Calculated properties

At the DFT (PBEsol) level, In2Ga2PAsSb2 (space group Amm2, orthorhombic) shows an E_form of -0.13 eV/atom.

According to DFT (LDA), lead tin sulfide (Pb5Sn2S7) (space group Immm, orthorhombic) (remark: doubtful: it includes the strain energy of another functional's geometry) has an E_form of -0.72 eV/atom.

According to DFT (PBEsol), tantalum molybdenum boride (TaMoB) (space group Cmcm, orthorhombic) has an E_form of -0.58 eV/atom.

At the DFT (PBEsol) level, ScPt2Sn intermetallic (space group Cmcm, orthorhombic) shows an E_form of -0.95 eV/atom.

At the r²SCAN+rVV10 level, W2Sn3S2Se8 (space group P3m1, trigonal) shows an E_form of -0.34 eV/atom.

At the DFT (LDA) level, Na2BaSiSe4 (space group I-42m, tetragonal) (remark: doubtful: it includes the strain energy of another functional's geometry) shows an E_form of -1.16 eV/atom.

According to DFT (PBEsol), In5GaP2As4 (space group P4mm, tetragonal) has an E_form of -0.02 eV/atom.

At the DFT (r2SCAN) level, CoGeNi2Si4 (space group Pmm2) (remark: doubtful: it includes the strain energy of another functional's geometry) shows an E_form of -0.03 eV/atom.

According to DFT (PBEsol), scandium cadmium aluminum oxide (ScCd3AlO6) (space group R3m, rhombohedral) has an E_form of -2.00 eV/atom.

At the RPA@r²SCAN level, V2RhAuNi8 (space group P-4m2) (remark: doubtful: it includes the strain energy of another functional's geometry) shows an E_form of -0.05 eV/atom.

According to MACE-MPA-0 (machine-learned potential), Pt7Ni (space group Fm-3m) has an E_form of -0.03 eV/atom.

According to DFT (r2SCAN), As2S2Te (space group I4/mmm, tetragonal) has an E_form of 0.31 eV/atom.

At the SevenNet-0 (machine-learned potential) level, Fe2Mo intermetallic (space group P63/mmc, hexagonal) shows an E_form of -0.12 eV/atom.

According to r²SCAN+rVV10, Ta3NbW2Ag2 intermetallic (space group Pmm2, orthorhombic) has an E_form of 0.21 eV/atom.

According to MS-B86bl, K2NbCl2Br4 (space group C2/m) (remark: doubtful: it includes the strain energy of another functional's geometry) has an E_form of -1.34 eV/atom.

According to r²SCAN+SOC, MgZnSSe (space group R3m, rhombohedral) has an E_form of -1.21 eV/atom.

According to DFT (LDA), titanium tungsten arsenide (TiWAs) (space group P-62m, hexagonal) (remark: doubtful: it includes the strain energy of another functional's geometry) has an E_form of -0.47 eV/atom.

At the DFT (LDA) level, FeCu intermetallic (space group P4/mmm, tetragonal) shows an E_form of 0.18 eV/atom. In the lab, FeCu (alloy, Fm-3m) shows a formation enthalpy of 25.99 kJ/mol (DSC heat of decomposition into Fe and Cu).

At the MS-B86bl level, beta-Cr2N (space group P-31m) shows an E_form of -0.10 eV/atom. Experimentally, Cr2N (P-31m) has a formation enthalpy of -131.8 kJ/mol (298.15 K).

At the hybrid DFT (HSE06) level, Sr4As2O (space group I4mm, tetragonal) (remark: doubtful: it includes the strain energy of another functional's geometry) shows an E_form of -1.74 eV/atom.

At the rev-vdW-DF2 level, BaB2O3F2 (space group P31m) shows an E_form of -3.13 eV/atom.

At the optB88-vdW level, CaIr2In7 intermetallic (space group I4/mmm, tetragonal) (remark: doubtful: it includes the strain energy of another functional's geometry) shows an E_form of -0.25 eV/atom.

According to hybrid DFT (HSE06), RbK2Cu3Bi2 intermetallic (space group R-3m, rhombohedral) has an E_form of -0.23 eV/atom.

According to DFT (PBEsol), Hg2Zn3Se2STe2 (space group P1, triclinic) (P1 ordered phase, 54% dissimilar pairs) has an E_form of -0.39 eV/atom.

According to DFT (PBEsol), La4BiAs2Te (space group P-1) has an E_form of -1.44 eV/atom.

According to DFT (LDA), HfFe4Ag intermetallic (space group F-43m, cubic) has an E_form of -0.14 eV/atom.

At the PET-OMAD-S (machine-learned potential) level, bismuth monotelluride (space group F-43m, cubic) shows an E_form of 0.31 eV/atom. When BiTe (P-3m1) is measured, the formation enthalpy is -34 kJ/mol (298 K, EMF of concentration cells).

At the PET-OMAD-S (machine-learned potential) level, yttrium tin germanide (YSnGe) (space group P63/mmc, hexagonal) shows an E_form of -0.43 eV/atom.

At the PET-OMAD-S (machine-learned potential) level, Cd4BeSTe4 (space group R3m, rhombohedral) shows an E_form of -0.36 eV/atom.

According to vdW-DF3-opt1, PdB2F8 (space group C2/m, monoclinic) (remark: doubtful: it includes the strain energy of another functional's geometry) has an E_form of -2.32 eV/atom.

At the DFT (r2SCAN) level, MnFe7 intermetallic (space group I4/mmm, tetragonal) (remark: doubtful: it includes the strain energy of another functional's geometry) shows an E_form of 0.11 eV/atom.

According to DFT (r2SCAN), hafnium titanium bismuth antimonide (Hf2Ti2BiSb) (space group I4mm, tetragonal) has an E_form of -0.38 eV/atom.